Q: What does r2SCAN give for Ru7IrO16 (Immm, #71) (at T = 600 K)?
A: The lattice thermal conductivity is 21 W/(m K), the isotopically pure lattice thermal conductivity is 21 W/(m K), the lattice thermal conductivity in 100 nm grains is 12 W/(m K), the lattice thermal diffusivity is 5.8 mm²/s, the isochoric heat capacity is 3.59 MJ/(m³ K) and the heat capacity weighted anharmonic linewidth percent of frequency is 1.0.

Q: What does r2SCAN give for orthorhombic gadolinium fluoride?
A: The rms displacement along one axis at 298 K (Gd) is 0.066 Å and the rms displacement along one axis at 298 K (F) is 0.094 Å.

Task: estimate the HSE06 result for GeO2 (C2).
Answer: electronic permittivity 2.51, refractive index 1.58, birefringence 0.005, reflectance below the gap 0.051 and electronic polarisability 3.88 Å³ per formula unit
As measured, GeO2 (P42/mnm) has an electronic permittivity of 4.1 (in the basal plane). As measured, GeO2 (amorphous) has a refractive index of 1.61 (at 587.1 nm). As measured, GeO2 (hexagonal, P3121) has a size of the birefringence of 0.04.

Q: What does r2SCAN give for Sr3MgV2O9 (P-3m1, #164) (remark: has imaginary modes; without LO-TO splitting)?
A: The highest zone-center phonon frequency is 845 cm-1.

Q: What does r2SCAN give for rhombohedral barium cyanamide?
A: The energy above hull is 53 meV/atom, the cohesive energy is 5.70 eV/atom and the density is 3.68 g/cm³.
In the lab, BaCN2 (orthorhombic, Pn21a or Pnma) shows a density of 3.11 g/cm³ (single crystal, X-ray density, X-ray diffraction).

Q: What does r2SCAN give for Mg2SnO4 (magnesium orthostannate) (Pbam, #55) (at T = 300 K)?
A: The median free path (heat carriers) is 25 nm, the median speed (heat carriers) is 4.1 km/s and the median lifetime (heat carriers) is 6.2 ps.

Q: What does r2SCAN give for Zr3Rh4 (R-3)?
A: The superconducting temperature at other mu star (0.10) is 4.0 K and the superconducting temperature at other mu star (0.16) is 2.3 K.

Q: What does HSE06+SOC give for p-type conduction in ZnAu2(CN)8·8H2O (P-1, #2) (remark: The holes are so heavy that they may hop rather than move in bands, which the calculation assumes)?
A: The Seebeck coefficient at 900 K (doping 1e+18 per cm³) is 721 μV/K, the Seebeck coefficient at 900 K (doping 1e+19 per cm³) is 523 μV/K, the Seebeck coefficient at 900 K (doping 1e+20 per cm³) is 323 μV/K and the Seebeck coefficient at 900 K (doping 1e+21 per cm³) is 106 μV/K.

Q: What does r2SCAN+U give for Al2V2O7 (C2/c, #15) (at T = 300 K)?
A: The lattice thermal conductivity is 4.7 W/(m K), the isotopically pure lattice thermal conductivity is 4.7 W/(m K), the lattice thermal conductivity in 100 nm grains is 3.8 W/(m K), the lattice thermal diffusivity is 1.9 mm²/s, the isochoric heat capacity is 2.52 MJ/(m³ K) and the heat capacity weighted anharmonic linewidth percent of frequency is 2.7.

Task: estimate the r2SCAN result for KBiP2S6 (P21) (remark: signs depend on the cell's orientation).
Answer: piezoelectric strain coefficient (d34) -5.5 pC/N and piezoelectric strain coefficient (d36) -9.8 pC/N

Q: What does r2SCAN+rVV10 give for Mg2Ga2Se4S (P-3m1, #164)?
A: The rms displacement at 298 K (S, c) is 0.096 Å and the rms displacement at 298 K (S, perpendicular to c) is 0.100 Å.

Q: What does HSE06+SOC give for beta-indium monoselenide?
A: The undoped Seebeck coefficient with scattering by density of states (600 K) is -962 μV/K and the undoped Seebeck coefficient with scattering by density of states (900 K) is -653 μV/K.

Q: What does r2SCAN give for tetragonal perovskite TiSnO3 (P4mm, #99)?
A: The largest shear thickness coupling k2 is 53.5 %, the largest clamped film e31f is 3.77 C/m² and the largest harvesting figure is 28.9 GPa.

Q: What does r2SCAN give for Zn2Ge3O8 (C2/m, #12)?
A: The rms displacement along one axis at 0 K (Zn) is 0.041 Å, the rms displacement along one axis at 0 K (Ge) is 0.033 Å and the rms displacement along one axis at 0 K (O) is 0.050 Å.

Q: What does r2SCAN+rVV10 give for Pb2InI5 (I4/mcm, #140)?
A: The mean phonon frequency (Pb) is 48 cm-1, the mean phonon frequency (In) is 24 cm-1 and the mean phonon frequency (I) is 69 cm-1.

Task: estimate the r2SCAN and HSE06 result for Cr2VS4 (Cm).
Answer: largest shear thickness coupling k2 2.3 %, largest clamped film e31f 0.38 C/m² and largest harvesting figure 1.0 GPa

Task: estimate the r2SCAN and r2SCAN+rVV10 result for SnO (tin monoxide) (Pbcm, #57) (remark: has imaginary modes).
Answer: electronic permittivity 6.81, refractive index 2.61, birefringence 0.178, reflectance below the gap 0.199, electronic polarisability 5.58 Å³ per formula unit and highest polar longitudinal frequency 584 cm-1
As measured, SnO (P4/nmm) has a refractive index of 2.78 (at 589 nm).

Q: What does r2SCAN+rVV10 give for Rb2SiAs2 (Ibam, #72) (at T = 600 K)?
A: The lattice thermal conductivity (a) is 0.51 W/(m K), the lattice thermal conductivity (b) is 0.44 W/(m K) and the lattice thermal conductivity (c) is 1.3 W/(m K).

Task: estimate the r2SCAN+SOC result for p-type conduction in Cd2ZnTe3 (Cc, #9).
Answer: highest power factor over relaxation time (300 K) 5.7 ×10¹⁰ W/(m K² s), highest power factor over relaxation time (600 K) 16 ×10¹⁰ W/(m K² s) and highest power factor over relaxation time (900 K) 30 ×10¹⁰ W/(m K² s)

Q: What does r2SCAN give for MgInGaF6 (P312, #149) (at T = 300 K)?
A: The frequency below which heat is carried in 100 nm grains (50%) is 109 cm-1 and the frequency below which heat is carried in 100 nm grains (90%) is 293 cm-1.

Task: estimate the r2SCAN result for Ba2IrO6 (P6_3mc, #186).
Answer: volume 14.7 Å³/atom

Q: What does r2SCAN give for Er2B2O5Cl2 (Pbam, #55)?
A: The mean on site force constant (Er) is 238 N/m, the mean on site force constant (B) is 640 N/m, the mean on site force constant (O) is 366 N/m and the mean on site force constant (Cl) is 60 N/m.

Task: estimate the r2SCAN and r2SCAN+rVV10 result for PbCl2-type barium bromide chloride (Pnma, #62).
Answer: static dielectric constant 10.3

Task: estimate the r2SCAN result for Ba8HfTi7O24 (I4mm, #107) (remark: signs depend on the cell's orientation).
Answer: second-harmonic coefficient (d31) -8.67 pm/V and second-harmonic coefficient (d33) -7.91 pm/V